Computed values

| Formula | Space group | measured | Functional | Mean atomic volume [Å³ per atom] |
|---|---|---|---|---|
| B3NO6 | C2, no. 5 | - | DFT (r2SCAN) | 32.4 |
| Nb4SiS8 | F-43m | - | r2SCAN+rVV10 | 18.8 |
| MgTaO | P21/m | - | DFT (r2SCAN) | 12.3 |
| YAg3PdO4 | C2/m | - | DFT (r2SCAN) | 18.5 |
| Mn2Ti | P63/mmc, no. 194 | volume = 13.38 Å³/atom (diffraction) | DFT (r2SCAN) | 14.2 |
| Au5AgSe3 | C2/c, no. 15 | - | r2SCAN+rVV10 | 21.3 |
| TaGa2Cu2Se5 | P-1, no. 2 | - | r2SCAN+rVV10 | 21.2 |
| PdAgF3 | R-3c, no. 167 | - | DFT (r2SCAN) | 13.9 |